Simulation summary

RbYCdAs2 (Cmc21)
functional: PBE
remark: doubtful: it includes the strain energy of another functional's geometry
formation energy: -0.68 eV/atom

Al3PAsSb (P3m1, No. 156)
functional: PBEsol+D3(BJ)
remark: doubtful: it includes the strain energy of another functional's geometry
formation energy: -0.25 eV/atom

wurtzite ZnTe (P63mc, No. 186)
functional: LDA
remark: doubtful: it includes the strain energy of another functional's geometry
formation energy: -0.39 eV/atom
observed: ZnTe (F-43m): formation enthalpy -119.2 kJ/mol (experimental value from handbooks)

Li2TaNbO6 (I4mm, No. 107)
functional: r2SCAN
remark: doubtful: it includes the strain energy of another functional's geometry
formation energy: -2.75 eV/atom

KNaBi2Hf4O12 (Pmm2, No. 25)
functional: PBEsol
formation energy: -2.77 eV/atom

ZnSnO3 (C2/m)
functional: PBE+D3(BJ)
remark: doubtful: it includes the strain energy of another functional's geometry
formation energy: -1.62 eV/atom

Fe4CoPt2Ni (Cm)
functional: LDA
remark: doubtful: it includes the strain energy of another functional's geometry
formation energy: -0.06 eV/atom

Y2CN3Br (Cmmm, No. 65)
functional: MACE-MPA-0 (machine-learned potential)
formation energy: -1.36 eV/atom